Simulation summary

GGA-PBEsol run on Ti3V2C3N2 in I4/mmm finished: elastic constant C33 = 618.1 GPa, elastic constant C44 = 189.8 GPa, Poisson's ratio (Voigt–Reuss–Hill average) = 0.209, polycrystalline longitudinal sound velocity = 10.28 km s⁻¹, polycrystalline transverse sound velocity = 6.231 km s⁻¹, θD^el = 978.5 K
r²SCAN run on WAg2Ni2 in C2/m finished: formation energy from the elements = 0.39 eV/atom
LDA (VWN) run on In2AlAs2Sb in P-3m1 finished: N(E) within ~0.2 eV of EF = 0.481 states/eV per atom
GGA-PBEsol run on PbSi2 in P3m1 finished: formation energy from the elements = 0.36 eV/atom
PET-MAD-S 1.6 (machine-learned potential) run on rhombohedral Ba2BiSbO6, +1% biaxial strain in the (0001) plane finished: elastic strain energy = 2.150 meV per atom, ⟨σ∥⟩ (tension positive) = 2.183 GPa
PET-OMat-S (machine-learned potential) run on Pd5CuAg4 in P4/mmm finished: shear modulus (VRH average) = 36.49 GPa, E_Hill = 99.81 GPa, elastic constant C11 = 177.4 GPa, elastic constant C12 = 79.22 GPa, elastic constant C13 = 117.9 GPa, elastic constant C33 = 146.6 GPa
LAK run on TaVO5 in Pmc21, +1.5% biaxial strain in the (001) plane (remark: doubtful) finished: hole conductivity effective mass (directional harmonic mean) = 5.822 m0
r²SCAN run on Al2Ir in I4_1/amd finished: formation energy from the elements = -0.63 eV/atom
r²SCAN run on Ca2AuO2I in R-3m, +1.5% biaxial strain in the (10-10) plane finished: cell length a = 3.865 angstrom, c = 30.19 angstrom, calculated density = 5.490 g/cm3, average nearest-neighbor distance ⟨dNN⟩ = 2.332 angstrom, shortest O nearest-neighbour distance = 2.022 angstrom, d_max from O to its first coordination shell = 2.022 angstrom
evGW@r2SCAN run on PtSe5SF2 in P1, on the lattice of NiSe5SF2 finished: calculated lowest direct band-gap energy E_dir = 2.656 eV
mBEEF run on RhGa2Al6 in P-62m finished: formation energy from the elements = -0.33 eV/atom
GGA-PBEsol run on CsCl-type NpTe finished: B0 = 76 GPa; vs expt.: NpTe (Fm-3m): bulk modulus 62 GPa
LDA run on Nb3TeCl7 in P3m1 finished: calculated band gap = 0.65 eV
HSE run on SrCa3Co2Ag2N2 in Fmmm finished: calculated band gap = 0.00 eV
GLLB-SC run on CsLiTeBr4Cl2 in C2, at 8 GPa finished: hole conductivity effective mass (directional harmonic mean) = 0.846 m0
GGA-PBEsol run on Sr2UNiO6 in Fm-3m finished: volume per atom = 13.3 A^3/atom
r²SCAN run on V3B4 in Immm, +3% uniaxial strain along [001], other dimensions held finished: average nearest-neighbor distance ⟨dNN⟩ = 1.976 angstrom, shortest B nearest-neighbour distance = 1.768 angstrom, d_max from B to its first coordination shell = 1.770 angstrom
r²SCAN run on Zn2SnGeAs4 in Ama2 finished: cell length a = 8.173 angstrom, b = 8.150 angstrom, c = 11.55 angstrom, calculated density = 5.367 g/cm3, average nearest-neighbor distance ⟨dNN⟩ = 2.453 angstrom
HSE run on Sr2CdSb2 in Cmc2_1 finished: calculated lowest direct band-gap energy E_dir = 1.282 eV
r²SCAN run on Nb3CN2 in Immm, +4.5% shear strain between [010] and [001] finished: N(E) within ~0.2 eV of EF = 0.368 states/eV per atom, elastic strain energy = 9.864 meV per atom, shear stress component = 6.221 GPa
DD-RSH-CAM run on C6H12S2 in P-1 finished: calculated lowest direct band-gap energy E_dir = 5.481 eV
PET-MAD-S 1.6 (machine-learned potential) run on kyanite (Al2SiO5) in P-1, +2% biaxial strain in the (001) plane, other dimensions held (remark: doubtful: a label or description may not fit the structure that was computed) finished: elastic strain energy = 9.442 meV per atom, ⟨σ∥⟩ (tension positive) = 7.835 GPa
HSE run on Pd3Al in Fm-3m (remark: doubtful: it includes the strain energy of another functional's geometry) finished: total-energy difference E − E_Pm-3m = 0.58 meV per atom
HSE run on TlNO2 in P3_121, +1.2% biaxial strain in the (0001) plane finished: calculated band gap = 3.27 eV